{"compound": "V5Au", "space_group": "P2/m, #10", "method": "rSCAN", "average DOS within approximately ±0.4 eV of the Fermi level [states/eV per atom]": 0.954}
{"compound": "Ca2LaCu", "space_group": "P4mm", "system": "neutral Cu-on-La antisite, 32-atom cell", "method": "HISS", "average DOS within approximately ±0.4 eV of the Fermi level [states/eV per atom]": 0.783}
{"compound": "La2Pd4As3Te", "space_group": "C222, #21", "system": "Si replacing As (SiAs) (5-fold site), 1 out of 9", "method": "r2SCAN meta-GGA", "average DOS within approximately ±0.4 eV of the Fermi level [states/eV per atom]": 0.403}
{"compound": "Ti2GeO6", "space_group": "C222", "method": "HSE06 hybrid DFT", "calculated bandgap energy [eV]": 5.44}
{"compound": "Hf2ZrAlN", "space_group": "Cmc21", "method": "DFT (PBEsol)", "bulk elastic modulus [GPa]": 155}
{"compound": "Y2SnC(10-10) surface", "space_group": "P63/mmc, #194", "system": "9.3 Å thin film", "method": "DFT (PBEsol)", "surface formation energy [J/m2]": 1.41}
{"compound": "Cu2ZnSiS2Se2", "space_group": "C2", "method": "r2SCAN50", "calculated largest E_g near the Fermi energy [eV]": 4.864, "calculated HOMO-LUMO gap [eV]": 4.864}
{"compound": "Sc6MoAs2", "space_group": "P-62m", "system": "(10-10) surface, 12.6 Å film", "method": "WC", "remark": "doubtful: it includes the strain energy of another functional's geometry", "surface formation energy [J/m2]": 1.17}
{"compound": "Ti2ZnN", "space_group": "P63/mmc", "system": "C substituting for N, 1 in 8", "method": "HSE06 hybrid DFT", "average DOS within approximately ±0.4 eV of the Fermi level [states/eV per atom]": 0.344}
{"compound": "ordered Hf1.5Zr0.5Au2In", "space_group": "Amm2, #38", "method": "r2SCAN+rVV10", "average DOS within approximately ±0.4 eV of the Fermi level [states/eV per atom]": 0.520, "mixing enthalpy with respect to P42/mnm Hf2Au2In and P42/mnm Zr2Au2In [meV per atom]": -0.013}
{"compound": "CaPd2Sn", "space_group": "P63/mmc", "system": "(10-10) surface, 7.9 Å film", "method": "r2SCAN+D3(BJ)-ATM", "average DOS within approximately ±0.2 eV of the Fermi level [states/eV per atom]": 0.432}
{"compound": "Sr2AuGa4Ge3", "space_group": "P-4m2", "system": "Hg substituting for Au, 1 in 4", "method": "optPBE-vdW", "average DOS within approximately ±0.4 eV of the Fermi level [states/eV per atom]": 0.308}
{"compound": "HfNb2Mo", "space_group": "P4/mmm", "system": "(110) surface, 4.6 Å film", "method": "PET-MAD-S 1.6 (machine-learned potential)", "surface formation energy [J/m2]": 2.30}
{"compound": "NbRuNiAl", "space_group": "I-4m2, #119", "method": "PET-OMat-S (machine-learned potential)", "lowest optical phonon frequency at Γ (imaginary shown as negative) [1/cm]": 150.9}
{"compound": "Sc2Rh3Ga", "space_group": "P-3m1", "system": "neutral Rh vacancy (next to 3 Ga and 5 Sc), 36-atom cell, from the pure elements", "method": "r2SCAN meta-GGA", "E_f [eV]": 1.93}
{"compound": "LiFeSnPbO6", "space_group": "R3, #146", "method": "DFT (PBEsol)", "volume per atom [Å³/atom]": 11.5}
{"compound": "NbCu2", "space_group": "P63/mmc", "system": "neutral Cu vacancy (site 1 of 2), 36-atom cell", "method": "HSE06 hybrid DFT", "average DOS within approximately ±0.4 eV of the Fermi level [states/eV per atom]": 0.839}
{"compound": "PdAg4Sn(110) surface", "space_group": "C2/m, #12", "system": "7.6 Å thin film", "method": "DFT (PBEsol)", "average DOS within approximately ±0.2 eV of the Fermi level [states/eV per atom]": 0.344}
{"compound": "MnS5F", "space_group": "P1, #1", "method": "HSE06 hybrid DFT", "remark": "doubtful: it includes the strain energy of another functional's geometry", "formation energy [eV per atom]": -0.42}
{"compound": "Heusler TaCo2Al", "system": "Li replacing Al (LiAl), 1 out of 8", "method": "r2SCAN meta-GGA", "cell parameter a [Å]": 5.908, "doped-site bond distance d_avg, averaged over the 8 nearest neighbours [Å]": 2.574, "relative variation of the volume per atom [%]": -0.688}
{"compound": "Gd2SiO5", "space_group": "P21/c, #14", "system": "P replacing Si (PSi), 1 out of 4", "method": "DFT (PBEsol)", "total spin moment m_s of the cell [Bohr magnetons]": 55, "largest on-site spin moment [Bohr magnetons]": 6.787}
{"compound": "Ag6Cu(11-20) surface", "space_group": "R-3m, #166", "system": "7.1 Å thin film", "method": "r2SCAN meta-GGA", "calculated bandgap energy [eV]": 0.00}
{"compound": "ZrNb3CN3(11-20) surface", "space_group": "P3m1, #156", "system": "7.6 Å thin film", "method": "HSE06 hybrid DFT", "average DOS within approximately ±0.2 eV of the Fermi level [states/eV per atom]": 0.354}
{"compound": "Zr9Mo4O3", "space_group": "P63/mmc, #194", "system": "S replacing O (SO), 1 out of 6", "method": "r2SCAN meta-GGA", "cell parameter a [Å]": 8.735, "unit-cell parameter c [Å]": 8.571, "doped-site bond distance d_avg, averaged over the 6 nearest neighbours [Å]": 2.459, "relative variation of the volume per atom [%]": 2.750}
{"compound": "ordered Cd0.5Zn0.5S0.5Se0.5", "space_group": "Pm, #6", "system": "neutral vacant S site (VS) (site 4 of 4), 32 atoms per supercell", "method": "HSE06 hybrid DFT", "calculated largest E_g near the Fermi energy [eV]": 1.789, "calculated HOMO-LUMO gap [eV]": 1.789, "measured": "Cd0.5Zn0.5S0.5Se0.5 (wurtzite, P63mc): band gap 2.45 eV (film, 300 K, optical transmission)"}
{"compound": "BaPdP", "space_group": "I41md", "method": "MACE-MPA-0 (machine-learned potential)", "elastic tensor component C44 [GPa]": 26.30, "Poisson's ratio (Voigt–Reuss–Hill average)": 0.313, "longitudinal sound velocity v_l (polycrystalline) [km s⁻¹]": 3.995, "aggregate shear-wave velocity V_S [km s⁻¹]": 2.084, "Debye temperature from elastic constants [K]": 238.9}
{"compound": "SrCaGe", "space_group": "F-43m, #216", "system": "Lu replacing Ca (LuCa), 1 out of 8", "method": "HSE06 hybrid DFT", "remark": "doubtful", "calculated largest E_g near the Fermi energy [eV]": 0.802, "total spin moment m_s of the cell [Bohr magnetons]": 0.000, "largest on-site spin moment [Bohr magnetons]": 0.000}
{"compound": "InGa5AsSb5", "space_group": "P3m1, #156", "system": "Se replacing Sb (SeSb) (site 1 of 5), 1 out of 20", "method": "DFT-LDA", "remark": "doubtful: it includes the strain energy of another functional's geometry", "substitution energy E_sub [eV]": -0.19}
{"compound": "In4Ga2P5As", "space_group": "Pm, #6", "system": "neutral vacant In site (VIn) (site 2 of 4), 24 atoms per supercell", "method": "r2SCAN meta-GGA", "remark": "doubtful: the moment doesn't fit the electron count, so bands are partly filled on this k-mesh", "total spin moment m_s of the cell [Bohr magnetons]": 0.762, "largest on-site spin moment [Bohr magnetons]": 0.172}
{"compound": "ZnGeO3 ilmenite", "method": "DD-RSH-CAM", "calculated largest E_g near the Fermi energy [eV]": 6.105, "calculated HOMO-LUMO gap [eV]": 6.105}
{"compound": "Rb2KAs", "space_group": "P63/mmc", "system": "(11-20) surface, 14.6 Å film", "method": "rMS-RPBEl", "remark": "doubtful: it includes the strain energy of another functional's geometry", "surface formation energy [J/m2]": 0.19}
{"compound": "In2MnTeO8", "space_group": "Cmmm, #65", "method": "HSE06 hybrid DFT", "total magnetic moment per atom [μ_B/atom]": 0.25}